{"compound": "HfC", "space_group": "P63/mmc", "system": "started as wurtzite", "method": "DFT (PBEsol)", "energy of formation [eV per atom]": -0.71, "experiment": "HfC (Fm-3m): formation enthalpy = -208 kJ/mol (298 K)"}
{"compound": "Y2ScTaO7", "space_group": "Cmmm", "system": "on the lattice of La2ScTaO7", "method": "HSEsol", "theoretical smallest direct gap [eV]": 4.520}
{"compound": "MoO₃-II", "space_group": "P2₁/m, no. 11", "system": "+1.6% uniaxial deformation along [010], cell otherwise fixed", "method": "r2SCAN+rVV10", "lowest optical phonon at the zone centre (negative if imaginary) [cm⁻¹]": 99.52}
{"compound": "zinc-blende CdSe", "method": "RPBE", "remark": "without LO-TO splitting", "top optical phonon [cm⁻¹]": 153, "experiment": "zone-centre TO phonon = 169 cm⁻¹ (zincblende, 300 K)"}
{"compound": "Fe2AlB2", "space_group": "Cmmm", "system": "-0.5% biaxial strain in the (100) plane", "method": "DFT (PBE)", "volume [Å³ per atom]": 9.1, "experiment": "unstrained Fe2AlB2 (Cmmm): volume = 9.28 Å³/atom (diffraction)"}
{"compound": "ordered Ge₀.₂Si₀.₈C", "space_group": "Cm, no. 8", "system": "+1.5% uniaxial strain parallel to [010]", "method": "HSE06@PBE", "theoretical band gap [eV]": 2.26}
{"compound": "Sn₃Ag₂Au", "space_group": "Fmm2, no. 42", "system": "-1% uniaxial strain parallel to [100]", "method": "PBE+D3(BJ)", "volume [Å³ per atom]": 21.7}
{"compound": "BN", "space_group": "P63/mmc", "system": "-1% biaxial strain in the (0001) plane", "method": "GW (G0W0@PBE)", "theoretical smallest direct gap [eV]": 5.403, "experiment": "BN (hexagonal (h-BN), P63/mmc): smallest direct gap = 6.4 eV (film, 300 K, photocurrent spectroscopy)"}
{"compound": "Sc2TaBiN4", "space_group": "P-6m2", "system": "-1.5% uniaxial strain along [1-100]", "method": "DFT (PBE)", "lattice constant a [Å]": 3.156, "lattice constant c [Å]": 11.27, "density [g/cm³]": 9.063, "mean distance to the nearest neighbour [Å]": 2.243, "shortest distance from Ta to its first shell of neighbours [Å]": 2.222, "longest distance from Ta to its first shell of neighbours [Å]": 2.253}
{"compound": "SnMgSTe", "space_group": "P4/mmm, no. 123", "system": "at a pressure of 1 GPa", "method": "DFT (PBE)", "lattice constant a [Å]": 4.110, "lattice constant c [Å]": 6.056, "density [g/cm³]": 4.914, "mean distance to the nearest neighbour [Å]": 2.906, "shortest distance from Mg to its first shell of neighbours [Å]": 2.906, "longest distance from Mg to its first shell of neighbours [Å]": 3.028}
{"compound": "HfSi2CGe2", "space_group": "P3m1", "method": "DFT (r2SCAN)", "density of states within about 0.2 eV of the Fermi level [states/eV per atom]": 0.096}
{"compound": "CuAlTe2", "space_group": "I-42d", "method": "SevenNet-l3i5 (machine-learned potential)", "energy of formation [eV per atom]": -0.36}
{"compound": "TiHfC", "space_group": "R3m, no. 160", "system": "(0001) plane strained biaxially by -0.5%", "method": "MACE-MPA-0 (machine-learned potential)", "energy relative to the unstrained cell [meV/atom]": 0.795, "mean in-plane stress, positive in tension [GPa]": -1.740}
{"compound": "Pd₆Si₂Ge", "space_group": "P6̄, no. 174", "method": "DFT (PBE)", "theoretical band gap [eV]": 0.00}
{"compound": "Nb3Ru3SnGeSi2", "space_group": "Pm", "method": "PET-OMat-S (machine-learned potential)", "lowest optical phonon at the zone centre (negative if imaginary) [cm⁻¹]": 81.27}
{"compound": "ordered Sn₀.₂₅Ge₀.₇₅O₂", "space_group": "C2/m, no. 12", "method": "PBE0@PBE", "theoretical band gap [eV]": 3.34}
{"compound": "TlCl", "space_group": "Pm3̄m, no. 221", "method": "PBE+SOC", "volume [Å³ per atom]": 29.4, "experiment": "volume = 29.68 Å³/atom (diffraction)"}
{"compound": "InBAl₄N₆", "space_group": "Cm, no. 8", "method": "DFT (PBEsol)", "theoretical smallest direct gap [eV]": 2.364}
{"compound": "MgPbSeTe", "space_group": "R3m, no. 160", "method": "DFT (PBEsol)", "density [g/cm³]": 6.753, "mean distance to the nearest neighbour [Å]": 2.910, "lattice constant a [Å]": 4.215, "lattice constant c [Å]": 21.01, "mean distance from the Mg site to its 6 nearest neighbours [Å]": 2.883}
{"compound": "SnMn₄N₄", "space_group": "P4̄3m, no. 215", "method": "DFT (PBE)", "remark": "doubtful: it includes the strain energy of another functional's geometry", "energy of formation [eV per atom]": -0.03}
{"compound": "ordered Cd₀.₅Zn₀.₅Cl₂", "space_group": "I4̄, no. 82", "system": "(100) plane strained biaxially by -0.5%", "method": "DFT (PBEsol)", "volume [Å³ per atom]": 27.6}
{"compound": "PtCoRu₂Si₈", "space_group": "R3m, no. 160", "method": "SevenNet-l3i5 (machine-learned potential)", "energy of formation [eV per atom]": -0.45}
{"compound": "OsLiSi₂O₆", "space_group": "Fm3̄m, no. 225", "method": "DFT (PBE)", "lowest optical phonon at the zone centre (negative if imaginary) [cm⁻¹]": -303.8}
{"compound": "Ir₃LaSi₂", "space_group": "P6/mmm, no. 191", "method": "revTPSS", "volume [Å³ per atom]": 16.6}